Computed values

NiHf2N3 (C2/m) | r2SCAN | calculated minimum direct energy gap: 0.49 eV
PdCo7 (Fm-3m, No. 225) | r2SCAN | mass density: 9.40 g/cm3 | formation energy with respect to competing phases: 62 meV per atom | crystal binding energy relative to isolated atoms: 4.59 eV/atom | density of states at the Fermi level: 0.78 per eV per atom
Au3RuP3 (P21/c, No. 14) | r²SCAN+rVV10 | average volume per atom: 16.6 Å³/atom
VAlScFeN4 (P4mm, No. 99) | r2SCAN | magnetic moment per atom: 0.00 μB/atom
Ta2AuCuSe5 (C2/m, No. 12) | r²SCAN+rVV10 | mass density: 8.66 g/cm3 | formation energy with respect to competing phases: 51 meV per atom | crystal binding energy relative to isolated atoms: 4.89 eV/atom | density of states at the Fermi level: 0.21 per eV per atom
BiIn2Na (Pmma, No. 51) | r²SCAN+rVV10 | bulk modulus K: 38 GPa
Ga4Al2Te3S3 (Cm) | r2SCAN | r2SCAN high-frequency relative permittivity: 7.14
higher manganese silicide Mn4Si7, ISPIN = 1 | r2SCAN | average volume per atom: 12.1 Å³/atom [observed: Mn4Si7 (P-4c2): volume = 12.12 Å³/atom (diffraction)]
Ti5NiN (P4/nmm) | r2SCAN | average volume per atom: 13.9 Å³/atom
Si2CO6 (C2/c, No. 15) | r²SCAN+rVV10 | average volume per atom: 12.3 Å³/atom
Ga2Mn4NbC3 (R-3m, No. 166) | r2SCAN | maximum local moment m_max: 2.43 Bohr magnetons | magnetization: 0.07 T | abs(P(E_F)): 10 % | energy advantage of parallel spin alignment over the best alternative arrangement: -26 meV per magnetic atom
strontium carbide (C2/m, No. 12) | PBEsol | average volume per atom: 16.6 Å³/atom [observed: SrC2 (I4/mmm): volume = 19.09 Å³/atom (diffraction)]
Mg2BeO3 (Cmc21) | r2SCAN | mass density: 3.00 g/cm3 | crystal binding energy relative to isolated atoms: 5.49 eV/atom
Ca3TeSe2 (P63/mmc, No. 194) | r2SCAN | magnetic moment per atom: 0.00 μB/atom
Ag2InAs (P63/mmc) | r²SCAN+rVV10 | mass density: 7.75 g/cm3 | formation energy with respect to competing phases: 300 meV per atom | crystal binding energy relative to isolated atoms: 2.89 eV/atom | density of states at the Fermi level: 0.32 per eV per atom
Au2Ga2SiO4 (P1) | r2SCAN | mass density: 8.04 g/cm3 | formation energy with respect to competing phases: 76 meV per atom | crystal binding energy relative to isolated atoms: 4.91 eV/atom | density of states at the Fermi level: 0.08 per eV per atom